Computed values

According to DFT-r2SCAN, orthorhombic V6MnGe (#53) has a site magnetic moment (max.) of 2.27 Bohr magnetons, a saturation magnetization of 0.03 T, a magnitude of the spin polarization at the Fermi level of 28 % and a lowest energy among non-FM spin configurations, referenced to FM of 21 meV per magnetic atom.
At the DFT-r2SCAN level, tetragonal SrTe3O8 (#84) shows an atomic volume of 13 Å³ per atom. In the lab, SrTe3O8 (P42/m) shows a volume of 13.15 Å³/atom (295 K, diffraction).
At the DFT-HSE06 level, monoclinic BiAuO2 (#11) shows an atomic volume of 18 Å³ per atom.
According to HSE06+D3, CuBS2 (I-42d) has a magnetic moment of 0.0 μB per atom.
At the DFT-HSE06 level, KSbTe2 (R-3m) shows a calculated direct gap E_g^dir of 1.66 eV.
At the DFT-r2SCAN level, a (01-11)-oriented trigonal HfTiInN surface (#164) shows a surface energy σ of 1.6 J m-2.
At the RPBE level, orthorhombic MgZn (#51) (remark: relaxed again to a volume 9% larger than its try's) shows an E_ads(N) from RPBE of 0.11 eV.
According to r2SCAN+rVV10, trigonal NiAgSn2 (#164) has a shear modulus of elasticity of 39 GPa and a Young's modulus E of 102 GPa.
At the r2SCAN+rVV10 level, a (20-25)-oriented rhombohedral Zr2NiAl3 surface (#166) shows a surface energy σ of 2.3 J m-2.
At the DFT-HSE06 level, orthorhombic Pb8HfTi7O32 (#42) shows a calculated band gap including spin-orbit coupling of 2.65 eV, a mass per unit volume of 7.66 g/cm³ and an energy above the convex hull of competing phases of 88 meV atom⁻¹.
According to DFT-r2SCAN, a neutral vacant H site (VH) in rhombohedral Ti2CH (#166) (H-rich) has an energy of formation of 0.9 eV.
According to r2SCAN+U, tetragonal ZrWO4 (#141) has a site magnetic moment (max.) of 1.13 Bohr magnetons, a saturation magnetization of 0.37 T and a lowest energy among non-FM spin configurations, referenced to FM of 2 meV per magnetic atom.